Computed values

Task: estimate the HSE result for cubic BaSnHf2O6 (space group Fm-3m, #225).
Answer: calculated band gap 3.8 eV

Q: What does HSE give for hexagonal TiCr2AlC2 (space group P63/mmc, #194) (shear strain of +3.38% between the [11-20] and [0001] directions)?
A: The calculated band gap is 0.0 eV.

Q: What does GGA-PBEsol give for cubic Li2ZnTi3O8 (space group P213, #198) (biaxially strained by +1.6% in the (001) plane)?
A: The calculated band gap is 3.2 eV.

Task: estimate the r²SCAN result for Mo2IrAg2Pt3 (space group Pmm2) (-3% uniaxial strain along [001], other dimensions held).
Answer: calculated band gap 0.0 eV

Q: What does HSE give for tetragonal TiNi6Pb (space group P4/mmm, #123)?
A: The calculated band gap is 0.0 eV.

Q: What does GW (G0W0@PBEsol) give for trigonal BaAl2Sn2O8 (space group P-3, #147)?
A: The calculated band gap is 5.0 eV.

Q: What does HSE give for tetragonal NaClF (space group I4/mmm, #139)?
A: The calculated band gap is 3.5 eV.

Q: What does r²SCAN give for MnP-type PdSi (uniaxial [010] strain of +1.5%)?
A: The calculated band gap is 0.0 eV.
In the lab, unstrained PdSi (B31, Pnma) shows a band gap of 0 eV (a metal, no gap).

Q: What does optB88-vdW give for trigonal HfWSe4 (space group P-3m1, #164)?
A: The calculated band gap is 0.0 eV.

Task: estimate the PBEsol+SOC result for cubic perovskite LaCuO3 (8 GPa).
Answer: calculated band gap 0.0 eV

Task: estimate the DFT-LDA result for tetragonal MgBePb2P4 (space group I-4, #82).
Answer: calculated band gap 0.2 eV

Q: What does GGA-PBEsol give for orthorhombic Ti5C4N (space group Immm, #71) (biaxially strained by +0.75% in the (010) plane)?
A: The calculated band gap is 0.0 eV.

Q: What does HSE give for cubic SrP6 (space group Pm-3m, #221)?
A: The calculated band gap is 0.0 eV.

Task: estimate the r²SCAN result for tetragonal Pd5AuP (space group P4/mmm, #123).
Answer: calculated band gap 0.0 eV

Q: What does WC give for Hf2Ge (space group I4/mcm) (+3% uniaxial strain along [110], other dimensions held)?
A: The calculated band gap is 0.0 eV.
As measured, unstrained Hf2Ge (I4/mcm) has a band gap of 0 eV (metallic, no gap).

Q: What does revM06 give for tetragonal SbSeO (space group I4/mmm, #139)?
A: The calculated band gap is 1.9 eV.